DFT results

Compound, Symmetry, System, Theory, Remark, Result, measured
C₈H₁₈N₂O₄, C2/m, -, r2SCAN+D3(BJ), -, volume 8.0 Å³/atom, "volume 8.38 Å³/atom (298 K, diffraction)"
Fe₂Ge₈IrNi, Immm, -, DFT (PBEsol), -, formation energy -0.09 eV/atom, -
CMo₃NRu, Imm2, +1% uniaxial strain along [100], vdW-DF3-opt1, -, calculated band gap 0.00 eV, -
ordered Cu₂Al₀.₅In₀.₅S₃, Cm, -, r2SCAN meta-GGA, -, volume 19.0 Å³/atom, -
C6H2Al2Cl2O4, P-1, -, HSE06+D3, -, volume 12.9 Å³/atom, -
GeIr₂Zn, Fm3̄m, -, GW (G0W0@PBEsol), -, density of states within about 0.2 eV of the Fermi level 0.321 states/eV per atom, -
Sn2TaZrO6, R3m, -, DFT (PBEsol), -, volume 13.8 Å³/atom, -
AlMnNb, P6₃/mmc, spins ferromagnetic, HISS, doubtful, volume 16.6 Å³/atom, -
NbPt₄S₆Se₄, P3m1, +0.8% uniaxial strain along [11-20], DFT (PBEsol), -, density of states within about 0.4 eV of the Fermi level 0.234 states/eV per atom, -
Cd5Se4Te, R3m, -, Stillinger-Weber (force field), -, elastic constant C44 25.96 GPa; Poisson's ratio (Hill average) 0.268; longitudinal speed of sound in a polycrystal 3.876 km/s; transverse speed of sound in a polycrystal 2.183 km/s; elastic Debye temperature 235.7 K, -
Ag₃BrI₂, Imm2, -, PET-OMAD-S (machine-learned potential), -, bulk modulus 32 GPa, -
C₂CdSiTi₄, P6̄m2, -, r2SCAN+SOC, -, calculated band gap 0.00 eV, -
Cu2In, C2/m, -, AM05, -, density of states within about 0.2 eV of the Fermi level 0.247 states/eV per atom; energy relative to the P63/mmc structure -14.89 meV/atom, -
C18H12Br4, P-1, -, r2SCAN+D3(BJ), doubtful, mean electron effective mass 0.65 m_e, -
KAuS2, Cmcm, on the lattice of RbAuS2, DD-r2SCANH, -, calculated band gap 2.64 eV, -
Al₆Ni₅, Immm, -, DFT-LDA, -, volume 12.1 Å³/atom, -